BeCu2Cl4 (I-42m), neutral Cu self-interstitial, 35 atoms/cell by CAM-B3LYP (remark: doubtful) => calculated largest gap near EF 3.880 eV
Tl2Sn2S3 (C2/c), neutral S vacancy (2-fold site), 28-atom cell by HISS+SOC => calculated largest gap near EF 0.592 eV, calculated highest occupied to lowest unoccupied eigenvalue gap 0.592 eV
ordered Sc0.2Al0.8N (I-4m2) by DD-r2SCANH => calculated largest gap near EF 4.598 eV, calculated highest occupied to lowest unoccupied eigenvalue gap 4.598 eV; vs observed: Sc0.2Al0.8N (wurtzite, P63mc): band gap 5.4 eV (film, optical absorption)
monoclinic Cu2SiS3, substitutional Ag on the Si site, 1-in-6 replacement by r²SCAN => calculated largest gap near EF 1.445 eV, calculated highest occupied to lowest unoccupied eigenvalue gap 0.000 eV; vs observed: undoped Cu2SiS3 (Cc): band gap 2.56 eV (powder)
Ag2HgBr4 (I-42m), Se substituting for Br, 1 in 20 by GW (G0W0 from r2SCAN) (remark: doubtful) => calculated largest gap near EF 1.378 eV
ordered CdS0.75Se0.25 (P-4m2), substitutional Bi on the Cd site (next to 2 S and 2 Se), 1-in-16 replacement by HSE => calculated largest gap near EF 1.622 eV, calculated highest occupied to lowest unoccupied eigenvalue gap 0.000 eV
Fr2AsCl5 (I4mm) by r2SCAN+rVV10 => calculated largest gap near EF 3.502 eV, calculated highest occupied to lowest unoccupied eigenvalue gap 3.502 eV
YVO4 (I41/amd), substitutional Sn on the vanadium site, 1-in-6 replacement by OFR2 => calculated largest gap near EF 3.034 eV, calculated highest occupied to lowest unoccupied eigenvalue gap 0.000 eV; vs observed: undoped YVO4 (zircon, I41/amd): band gap 3.8 eV (single crystal, optical absorption and reflectance)